Crystal  Space group  System  Theory  Remark  Result  observed
Ti2C  C2/m  O substituting for C, substitution level 1/12  PBE  -  density of states within about 0.4 eV of the Fermi energy 0.685 states/eV per atom  -
rock-salt ZrC  Fm-3m  -  PBE  -  V/N 13.1 Å³ per atom  volume = 12.98 Å³/atom (298 K, diffraction)
beta-PtI2  P21/c  (001) surface, 6.8 Å film  HSE06@PBE  -  E_vac − E_CBM 5.26 eV  -
Sr4Sc2TaNbO12  I4/mmm  -  PBEsol  doubtful  harmonic average of the effective mass of holes over crystal directions 1.531 m_e  -
SnSi2GeO8  Pmmm  -  rigid-ion Morse (force field)  -  bulk modulus B0 274 GPa  -
Cu3Au-type Ag3Au  -  -  WC  -  formation energy per atom -0.04 eV per atom  -
AgInSTe  R3m  (11-20) surface plane, d_slab = 5.9 Å  PBEsol  -  surface energy γ 0.54 J/m²  -
Mg2CdZn3O6  P3m1  N substituting for O (site 3 of 6), substitution level 1/18  PBE  -  calculated widest DOS gap near the Fermi level EF 0.620 eV; calculated ε(lowest unoccupied) − ε(highest occupied) 0.000 eV  -
WZ AlAs  -  neutral Al vacancy defect, 36-atom supercell, As-rich conditions  PBEsol  -  ΔEf 3.07 eV  -
Co3Pd2  C2/m  (001) surface, 4.1 Å film  MEAM (force field)  -  surface energy γ 2.24 J/m²  -
In2SbBi  P4mm  -  PBE+D3(BJ)  doubtful  density of states within about 0.4 eV of the Fermi energy 0.308 states/eV per atom  -
TiAl3-type VPt3  -  (100) surface plane, d_slab = 3.8 Å  PBEsol  -  density of states within about 0.2 eV of the Fermi energy 1.217 states/eV per atom; spin polarization near the Fermi level 24.60 %; maximum atom-resolved spin moment 0.685 μ_B  -
CdHgSeTe  Pmm2  -  PBE  -  a 4.558 angstrom; b 4.564 angstrom; lattice parameter c 6.419 angstrom  -
wurtzite AlP  P63mc  (11-20) surface plane, d_slab = 9.7 Å  PBEsol+D3(BJ)  doubtful: it includes the strain energy of another functional's geometry  surface energy γ 1.23 J/m²  -
Au2Ag  Immm  neutral Ag vacancy defect, supercell of 27 atoms  PBEsol  -  density of states within about 0.4 eV of the Fermi energy 0.247 states/eV per atom  -
fcc Ag  -  (110) surface plane, d_slab = 5.7 Å  SCC-DFTB (tight binding)  -  surface energy γ 1.19 J/m²  Ag (Fm-3m): mean surface energy = 1.14 J/m² (crystal-vapor)